Compound	Symmetry	System	observed	Theory	Theoretical band gap [eV]
AgCrS$_{2}$	R3m	-	-	DFT (PBE)	0.8
Cs2CdPbBr6	P4/mmm	-1.5% biaxial strain in the (100) plane	-	DFT-LDA	0.4
In3GaP4	P-43m	-	In0.75Ga0.25P (P63mc): band gap = 1.6 eV (nanostructure, 10 K, photoluminescence assigned to band-to-band emission)	HSE06@PBE	1.6
LiCdF$_{3}$	Pm-3m	-	-	PBE0	5.0
ordered Mg$_{0.5}$Zn$_{0.5}$O	P-4m2	-	Mg0.5Zn0.5O (alloy): band gap = 4.5 eV (film)	GW (G0W0 from LDA)	3.9
NbTi$_{3}$Si$_{2}$Ge$_{2}$	Pmmm	at 7.5 GPa	-	rSCAN	0.0
SmPtGa3	I-4m2	-	-	r2SCAN meta-GGA	0.0
γ-CuI	-	-	band gap = 3.0 eV (approximate)	PBEsol+U	1.7